Simulation summary

[LDA] Ba2Ni3 in P-3m1: volume = 26 Å³/atom
[r2SCAN] ordered HgSe0.6Te0.4 in Imm2: formation energy = -0.2 eV/atom
[AM05] Sr2SbBr in P4/mmm: calculated smallest direct gap = 0.156 eV
[PET-OMat-S (machine-learned potential)] Nb3IrRu2 in P4/mmm (remark: without LO-TO splitting): highest zone-center phonon = 210 cm-1
[PET-MAD-S 1.6 (machine-learned potential)] ordered BaMgSe0.5S1.5 in Pmm2: formation energy = -2.1 eV/atom
[sX-LDA] β-gallium(II) sulfide in P63/mmc: calculated band gap = 1.9 eV [experiment: band gap 2.5 eV]
[PBEsol] GaAlAsBi in Pmc21: volume = 27 Å³/atom
[LDA (VWN)] α-cobalt in P63/mmc, shear strain of +3% between the [1-100] and [0001] directions: calculated band gap = 0.0 eV [experiment: unstrained Co (P63/mmc): band gap 0 eV (a metal, no gap)]
[PET-MAD-S 1.6 (machine-learned potential)] CdGa2SnAs4 in I-42m: bulk modulus = 58 GPa
[HSE06] AgCd2InS4 in I-42m: calculated band gap = 1.8 eV
[PBEsol] RbGaF4 in P4/mmm: electron effective mass = 0.51 m_e
[vdW-DF3-opt1] MoWSi4 in Cmmm, on the lattice of MoWGe4: density of states within about 0.2 eV of the Fermi level = 0.131 states/eV per atom
[r2SCAN] iron monoboride in P-6m2, (11-20) biaxial strain, ε = +1.5% (remark: without LO-TO splitting): highest zone-center phonon = 608 cm-1
[HSE06] V2PdN in R-3m (remark: doubtful: it includes the strain energy of another functional's geometry): formation energy = -0.8 eV/atom
[SOGGA11] NbCo5 in Cmmm: magnetic moment = 0.8 μB/atom
[HSE06] ordered Sr0.5Ca0.5RuSi0.25Ge0.75 in I4mm: density of states within about 0.4 eV of the Fermi level = 0.243 states/eV per atom